Simulation summary

formula, space group, case, theory, remark, result, measured
CdTe, -, biaxially strained by +1% in the (001) plane, HSE06@PBE, -, theoretical band gap 1.38 eV, "unstrained CdTe (sphalerite, F-43m): band gap = 1.5 eV (at Γ)"
α-Sc, -, -, r2SCAN, -, atomic volume 24.9 Å³/atom, volume = 24.97 Å³/atom (diffraction)
In3STe2, "P-3m1, #164", -, PBEsol, -, theoretical band gap 0.00 eV, -
V, "Im-3m, #229", 12 GPa, r2SCAN, -, DOS near EF (about ±0.2 eV) 1.619 states/eV per atom; mean carrier speed at the Fermi energy 4.299 10⁵ m/s, -
Ag, Fm-3m, -, PBEsol, -, dimensionless electron–phonon coupling λel-ph 0.122; mean free path le of conduction electrons at 300 K 52.60 nm, electron–phonon coupling constant = 0.11 (tunnelling)
CaCN2, "R-3m, #166", 8 GPa, PBEsol, -, C44 -10.78 GPa, -
GaB2N2P, "I-4m2, #119", biaxially strained by +2.4% in the (001) plane, PBEsol, -, cell parameter a 3.047 angstrom; length of lattice vector c 12.73 angstrom; density 4.224 g cm⁻³; mean nearest-neighbour (NN) spacing 1.797 angstrom; minimum first-shell coordination distance d_min of P 1.922 angstrom; longest P–X distance (X = first-shell neighbor) 1.922 angstrom, -
SrMg3O4, "Pm-3m, #221", -, PET-OMAD-S+D3(BJ) (machine-learned potential), doubtful: the cell and its end members may not have kept one structure, "energy of mixing ΔE_mix (reference states: SrO and MgO, both in space group Fm-3m) 340.5 meV per atom", -
In2BP3, I-4m2, -, r2SCAN, -, atomic volume 20.4 Å³/atom, -
Au4BiPb, F-43m, -, PBE, doubtful: it includes the strain energy of another functional's geometry, "energy of mixing ΔE_mix (reference states: Au2Pb and Au2Bi, both in space group Fd-3m) -5.551 meV per atom", -
Sc2GaN3, P-3m1, -, revTPSS, -, atomic volume 10.8 Å³/atom, -
Ba4SeO3, Pm-3m, -, SCAN, -, theoretical band gap 2.15 eV, -
LuCo3B2, P6/mmm, -, PBEsol, -, atomic volume 10.3 Å³/atom, volume = 10.77 Å³/atom (diffraction)
KSnP, "P63mc, #186", -, rev-vdW-DF2, -, harmonic average of the effective mass of holes over crystal directions 0.373 m₀; polycrystalline shear modulus in the Voigt-Reuss-Hill approximation 18.95 GPa; VRH Young's modulus 46.51 GPa; C11 61.72 GPa; C12 17.03 GPa, -
Pt6ZnSn, "Fm-3m, #225", -, PET-OMAD-S (machine-learned potential), -, atomic volume 15.3 Å³/atom, -
MgTiB4, "Pmmm, #47", -, PBEsol, -, density 3.616 g cm⁻³; mean nearest-neighbour (NN) spacing 1.963 angstrom; average bond length from Mg to its 12 closest atoms 2.420 angstrom; average bond length from Ti to its 12 closest atoms 2.402 angstrom, -
C15 ZrZn2, "Fd-3m, #227", -2% [001] uniaxial strain, r2SCAN, doubtful, electrical resistivity at 300 K 92.5 uOhm cm, -
zinc-blende ZnO, -, 3 GPa, r2SCAN, -, theoretical min. direct gap 1.146 eV, "ZnO (zinc blende, F-43m) at ambient pressure: band gap = 3.27 eV"
InGaN2, P-4m2, +1.2% uniaxial strain along [001], HSE06@PBE, -, theoretical band gap 1.33 eV, "In0.5Ga0.5N (alloy, wurtzite, P63mc): band gap = 1.75 eV (film, 295 K, optical absorption)"
Ga, Cmce, at 5 GPa, r2SCAN, -, theoretical band gap 0.00 eV, "Ga (Cmce) at ambient pressure: band gap = 0 eV (a metal, no gap)"
α-Zr, -, 4 GPa, PBEsol, -, cell parameter a 3.136 angstrom; length of lattice vector c 5.073 angstrom; density 7.011 g cm⁻³; mean nearest-neighbour (NN) spacing 3.116 angstrom; minimum first-shell coordination distance d_min of Zr 3.116 angstrom; longest Zr–X distance (X = first-shell neighbor) 3.136 angstrom, "Zr (α, hP2, P63/mmc) at ambient pressure: a = 3.231 Å; Zr (α, hcp, P63/mmc) at ambient pressure: density = 6.5 g/cm³ (298 K)"
ordered Hg0.5Zn0.5S, "R3m, #160", -, Stillinger-Weber (force field), -, atomic volume 22.3 Å³/atom, -
CsCl-type RhIn, "Pm-3m, #221", -, PBEsol, -, atomic volume 16.2 Å³/atom, volume = 16.32 Å³/atom (diffraction)
CsCl-type RuSi, -, +1.5% [110] uniaxial strain, r2SCAN, -, atomic volume 12.4 Å³/atom, -
NbC, "P-6m2, #187", using the WC cell parameters, PBEsol, -, ρλ figure of merit for basal-plane transport 6.462 10⁻¹⁶ Ω m²; product of resistivity and electron mean free path along the c direction 6.749 10⁻¹⁶ Ω m², -
half-Heusler NbRuSb, -, -, LDA, without LO-TO splitting, maximum zone-center phonon frequency (no LO-TO splitting) 237 cm^-1, -
TiWHfC, P-6m2, -, LAK, doubtful: it includes the strain energy of another functional's geometry, formation enthalpy -0.24 eV per atom, -
Mo2AsB, "P-6m2, #187", -, PBE, doubtful: it includes the strain energy of another functional's geometry, formation enthalpy -0.12 eV per atom, -
K2IF, P4/mmm, -, PET-OMAD-S (machine-learned potential), doubtful: the cell and its end members may not have kept one structure, "energy of mixing ΔE_mix (reference states: KI and KF, both in space group Fm-3m) 253.6 meV per atom", -
ZnTe, -, "(001) in-plane biaxial strain of +1%, no out-of-plane cell relaxation", LDA, -, electron effective mass m* 0.08 m₀, unstrained ZnTe (F-43m): electron mass = 0.13 m_e
RbLuS2, R-3m, -, PBEsol, -, C33 91.45 GPa; C44 30.40 GPa; ν (Hill average) 0.238; longitudinal sound velocity vl (polycrystalline) 4.112 km s⁻¹; shear sound speed (polycrystalline) 2.412 km s⁻¹; Debye temperature derived from elastic moduli 271.1 K, -
HfNbN2, P-6m2, -, PET-OMAD-S (machine-learned potential), -, lowest Γ-point phonon frequency excluding acoustic modes (imaginary reported as negative) 137.2 cm^-1, -